{"compound": "C5H5FBrN", "space_group": "P21/m", "system": "external pressure of 1.5 GPa", "method": "r²SCAN+D3(BJ)", "volume [Å³ per atom]": 10.9}
{"compound": "SrHg2Sn2", "space_group": "P21/m", "method": "r²SCAN", "density of states within about 0.2 eV of the Fermi level [states/eV per atom]": 0.194}
{"compound": "RuGaCl6", "space_group": "R-3", "system": "+1.5% equibiaxial strain in (0001)", "method": "PBEsol", "volume [Å³ per atom]": 20.6}
{"compound": "C3H6N8", "space_group": "P-1", "system": "+2% equibiaxial strain in (001)", "observed": "unstrained C3H6N8 (P-1): volume 8.57 Å³/atom (150 K, diffraction)", "method": "rVV10", "volume [Å³ per atom]": 8.7}